Calculated properties

## HfTiBr6 (hafnium titanium bromide) (space group P-31m), V_{Br}[0] defect, 24-atom cell, from the pure elements
MACE-MPA-0 (machine-learned potential) results
remark: doubtful: it includes the strain energy of another functional's geometry
formation energy: 3.1 eV

## IrRhZn4Si2 (iridium rhodium zinc silicide) (space group P-6m2), (11-20)-oriented surface, 10.1 Å film
DFT (r2SCAN) results
avg. NN distance rNN: 2.428 Å
slab thickness between the outermost nuclei: 8.081 Å
separation of the closest pair of atoms: 2.228 Å

## Zr-V-Al compound Zr2V3Al (space group R-3m), Si_{Al} defect, 1 in 4
DFT (r2SCAN) results
substitution energy E_sub: -1.1 eV

## MoAl5 (space group C2/c), Sn substituting for Mo, 1 in 6
hybrid DFT (HSE06) results
remark: doubtful: it includes the strain energy of another functional's geometry
substitution energy E_sub: 4.5 eV

## Al5InN3P3 (space group P3m1), N_{i}[0] defect, 48-atom cell, from the pure elements
DFT (r2SCAN) results
formation energy: -0.9 eV

## Ba2YAuO6 (space group Fm-3m), N substituting for O, 1 in 24
mTASK results
net spin magnetic moment per cell: 0.994 μ_B
max. atomic spin moment ms: 0.684 μ_B

## CrLiGe2O6 (space group C2/c)
LDA+U results
max. atomic spin moment ms: 2.818 μ_B
measured: CrLiGe2O6 (monoclinic pyroxene, low-temperature, P21/c): ordered moment 2.33 μB (powder, for Cr, neutron diffraction)

## HfTi2Te6 (hafnium titanium telluride), free-standing 2D crystal
DFT (PBEsol) results
electron work function: 5.0 eV